Simulation summary

hexagonal BaCuAs (10-11) (space group No. 194) | r2SCAN+rVV10 | surface energy σ: 0.85 J/m2
CoSi2 on Si, type B, 1/3 B in plane 2, doped to 2.5 × 10²⁰ cm⁻³ | GGA-PBE | work of separation (WoS): 2.65 J/m2
rhombohedral NaSbF6 (space group No. 148) | r²SCAN | formation energy from the elements: -2.73 eV atom⁻¹ [measured: NaSbF6 (Fm-3m): formation enthalpy -2060 kJ/mol, or -2.669 eV/atom (298 K)]
monoclinic Ba2CaF6 (space group No. 14) | r2SCAN+rVV10 | volume per atom: 16.1 Å³ per atom
rhombohedral BaTiO3 | r2SCAN+rVV10 | calculated band-gap energy: 2.74 eV [measured: BaTiO3 (P4mm): band gap 3.3 eV (n-type)]
TaO(PO4) (space group Cmcm), interstitial H | the study of a defect (r2SCAN, against HSE06's band edges, with one trapped carrier's self-interaction removed) | defect formation energy at mid-gap under the most favorable growth conditions: 0.02 eV
PbCuTaS4 (space group I-4) | r2SCAN+rVV10 | crystallographic density Dx: 5.98 g/cm3 | energy above the lowest-energy combination of other phases: 121 meV per atom | cohesive energy of the solid: 4.71 eV atom⁻¹
cubic Y2NiRu (space group No. 221) | r²SCAN | maximum magnetic moment on an individual atom: 0.41 μ_B | magnetic polarization J: 0.01 T | magnitude of the spin polarisation P at the Fermi energy: 0.0 % | lowest energy among non-FM spin configurations, referenced to FM: -3 meV per magnetic atom
hexagonal W2CS2 (space group No. 194) | r²SCAN | formation energy from the elements: -0.56 eV atom⁻¹
orthorhombic ordered MgCuGa0.5Al0.5 (100) (space group No. 40) | RPBE | RPBE adsorption energy of H: -0.01 eV | CH3 adsorption energy using the revised PBE functional of Hammer, Hansen and Nørskov: 0.66 eV | RPBE ΔΔE_ads (H − CH3): -0.66 eV
Rh4P3Te5 (space group R3), (10-11) surface | PET-MAD, on a structure that it relaxed and DFT didn't | carbon adatom adsorption energy Ead predicted by an ML potential on its own relaxed structure: 3.56 eV | MLIP adsorption energy of CH3 (MLIP-relaxed structure): -0.33 eV | ΔE_C* − ΔE_CH3* (ML potential, structure optimized with the same potential): 3.88 eV
NaAs2F7 (space group C2) | r²SCAN | crystallographic density Dx: 3.27 g/cm3 | energy above the lowest-energy combination of other phases: 9 meV per atom | cohesive energy of the solid: 3.71 eV atom⁻¹
CaRhGe (space group Pnma), (101) surface | r²SCAN | surface energy σ: 0.78 J/m2
isolated Sn atom in bulk Cu at a temperature of 350 °C | VASP (PBE) | vacancy–solute binding energy: 0.393 eV | impurity–vacancy exchange barrier: 0.372 eV | Q (impurity diffusion): 1.51 eV | log base 10 of the solute diffusivity in square centimeters per second: -14.25
Cs2AgBr3 (space group Pnma) | r2SCAN+rVV10 | net magnetization: 0.00 μB per atom
hexagonal ordered Hf0.5Ti0.5 (space group No. 187) | r2SCAN+rVV10 | calculated band-gap energy: 0.00 eV
Li2PdSi3 (space group P63/mmc) | r²SCAN | crystallographic density Dx: 3.91 g/cm3 | energy above the lowest-energy combination of other phases: -18 meV per atom | cohesive energy of the solid: 3.93 eV atom⁻¹ | total DOS at the Fermi energy: 0.12 per eV per atom
Ti2Rh (space group I4/mmm) | r2SCAN+rVV10 | net magnetization: 0.00 μB per atom
B in Si(001) at +3% strain under As at Δμ = −0.06 eV | r²SCAN | surface energy σ: 0.589 J/m2 | clearing potential Δμ_clear: -0.896 eV | average surface stress τ_avg: 2.00 N/m | chemical-potential margin to the nearest phase boundary: 0.77 eV | E_seg: 0.0942 eV
Al2O3: α-Al2O3 with 1 O and 1 H added, in charge state −1, structure 9e628a | Our DFT code (PBEsol) | E_rel (start = 0): -0.16 eV
NaInS2 (space group R-3m) | r²SCAN | formation energy from the elements: -1.11 eV atom⁻¹
CaCoSi (space group P4/nmm) | r2SCAN+rVV10 | crystallographic density Dx: 3.91 g/cm3 | energy above the lowest-energy combination of other phases: 15 meV per atom | cohesive energy of the solid: 4.49 eV atom⁻¹ | total DOS at the Fermi energy: 0.42 per eV per atom
RaSrNi2Si2 (space group C2221) | r²SCAN | volume per atom: 23.8 Å³ per atom
orthorhombic KSnCl3 (space group No. 36) | the Bethe-Salpeter equation (on r2SCAN's bands) | Eb^BSE (lowest singlet exciton): 0.617 eV | first bright exciton energy above S1: 0.000 meV | total oscillator strength of the lowest bright exciton: 0.10 per nm³ | polarization-maximized oscillator strength of the lowest bright excitonic transition: 0.3 per nm³ | singlet–triplet energy gap ΔEST: 775.7 meV
trigonal Rb2CaHf11N16 (space group No. 164), gap: HSE06, wavelength: 589, thickness: 500 | an independent-particle absorption spectrum (r2SCAN, shifted to HSE06's gap) | calculated absorption onset relative to the band gap: 0.62 eV | index of refraction n for 589 nm light: 2.67 | birefringence (λ = 589 nm): 0.317
1T-RhTe2 (space group No. 164) | r²SCAN | volume per atom: 24.7 Å³ per atom [measured: RhTe2 (Pa-3): volume 22.27 Å³/atom (diffraction)]
Ni6SnTe2 (space group I4mm) | r²SCAN (remark: the magnetic order is undecided) | maximum magnetic moment on an individual atom: 0.15 μ_B | magnetic polarization J: 0.02 T | magnitude of the spin polarisation P at the Fermi energy: 11 % | lowest energy among non-FM spin configurations, referenced to FM: 0.0 meV per magnetic atom
GaN: GaN with 1 Mg, 2 O and 1 H added, and 1 N removed, in charge state −2, structure f4dca0 | r²SCAN | E_rel (start = 0): -3.16 eV
rhombohedral NaTaO3 (space group No. 161) | r²SCAN | net magnetization: 0.00 μB per atom
orthorhombic Zn2ScO2N (space group No. 63) | HSE06+D3 | net magnetization: 0.00 μB per atom
Rb2Yb5Si12 (space group P-4m2) | r2SCAN+rVV10 | formation energy from the elements: -0.45 eV atom⁻¹
Ag2InAlTe4 (space group I-4) | HSE | calculated direct gap Eg^dir: 1.48 eV